DFT results

| Compound | Space group | expt. | Method | Result |
|---|---|---|---|---|
| Fe-Co-Al compound FeCoAl5 | Cm, #8 | - | r²SCAN | maximum local magnetic moment 1.47 Bohr magnetons; saturation magnetisation μ_0M_s 0.00 T; magnitude of the spin polarization at the Fermi level 0.0 %; min(E_non-FM) − EFM -88 meV per magnetic atom |
| MgMn2O2P2Sr2 | I4/mmm, #139 | - | r2SCANh | maximum local magnetic moment 3.99 Bohr magnetons; saturation magnetisation μ_0M_s 0.00 T |
| MnO2 (manganese oxide) | Fd-3m, #227 | MnO2 (P42/mnm): ordered moment = 2.34 μB (for Mn) | r2SCAN+U | maximum local magnetic moment 2.70 Bohr magnetons; min(E_non-FM) − EFM 5 meV per magnetic atom |
| Fe3V3O10 | P1 | - | r2SCAN+U | maximum local magnetic moment 3.91 Bohr magnetons; saturation magnetisation μ_0M_s 0.00 T |